Calculated properties

According to MEAM (force field), the (110) face of D03 Fe3Al (6.1 Å film) has a surface energy σ of 2.1 J m⁻². According to DFT (LDA), monoclinic LaYSc2O6 [Cm] has an a of 13.21 Å, a lattice parameter b of 3.424 Å, a unit-cell parameter c of 6.328 Å, a ρ of 5.431 g/cc, a mean NN distance of 2.081 Å and a β angle of the conventional unit cell of 117.9 °. According to revTPSS, Si4GeC3 [P-43m] (remark: doubtful: it includes the strain energy of another functional's geometry) has a SiC–SiGe mixing energy (F-43m endmembers as reference) of 410.4 meV atom⁻¹. At the SCAN level, a neutral B vacancy (next to 6 B) in rhombohedral B6P [R-3m] (28-atom cell, P-rich) (remark: doubtful: it includes the strain energy of another functional's geometry) shows a defect formation enthalpy ΔH_f of 4.8 eV. According to PET-OMat-S+D3(BJ) (machine-learned potential), P substituting for Se (site 3 of 4) in W3MoSe8 [Pmm2] (1 in 16) has a ΔE_sub of 0.9 eV. According to HSE06@PBE, a 2D form of trigonal SnSSe [P3m1] (2 layers) has an ionization potential (IP) of 6.7 eV. At the r²SCAN+rVV10 level, the (111) face of K2PtCl6-type Rb2WCl6 (17.0 Å film) shows a workfunction of 4.1 eV. According to DFT (LDA), Zn substituting for In in InBP2 [P3m1] (1 in 9) (remark: doubtful: the average over energy may be far from the value at the Fermi level itself, and can even change the other way) has a DOS within ~0.4 eV of E_F of 0.128 states/eV per atom. According to DFT (PBEsol), tetragonal HfZrSiGeO8 [I-4m2] (remark: doubtful: it includes the strain energy of another functional's geometry) has a heat of formation of -2.9 eV atom⁻¹. Measurements on LiGaS2 (orthorhombic Pna21) find a band gap of 4.15 eV (single crystal, optical absorption). According to DFT (r2SCAN), orthorhombic LiGaS2 [Pmn21] has a calculated direct band gap of 2.014 eV. At the DFT (LDA) level, a neutral Pt vacancy (next to 7 Ni, 1 Pt and 5 Si) in monoclinic Pt2Ni6GeSi3 [Pm] (24-atom cell, from the pure elements) (remark: doubtful: it includes the strain energy of another functional's geometry) shows a defect formation enthalpy ΔH_f of 1.6 eV. According to DFT (PBE), a 2D form of orthorhombic ordered W0.5Mo0.5Te2 [Pmn21] (3 layers) has a workfunction of 4.3 eV. At the DFT (LDA) level, a neutral Al vacancy (site 4 of 4) in monoclinic TiNb2Al9 [C2/m] (24-atom cell) shows a mean outward displacement of first-shell atoms from the defect site of -0.021 Å and a greatest distance moved by any host atom of 0.077 Å. At the r²SCAN+SOC level, the (100) surface of W2MoGe2Si4 [Fmm2] (9.2 Å film) shows a DOS within ~0.2 eV of E_F of 0.505 states/eV per atom. According to DFT (PBEsol), the (100) surface of Pt3Pd2 [C2/m] (4.0 Å film) has a mean NN distance of 2.654 Å, an extent of the slab's atomic coordinates along the surface normal of 2.964 Å and a shortest interatomic contact of 2.638 Å. At the PBE+D3(BJ) level, a 2D form of monoclinic MoReS4 [C2/m] (1 layer) shows a mean NN distance of 2.389 Å, a z_max − z_min of the atomic positions of 3.308 Å, an a of 3.099 Å and a lattice parameter b of 5.490 Å.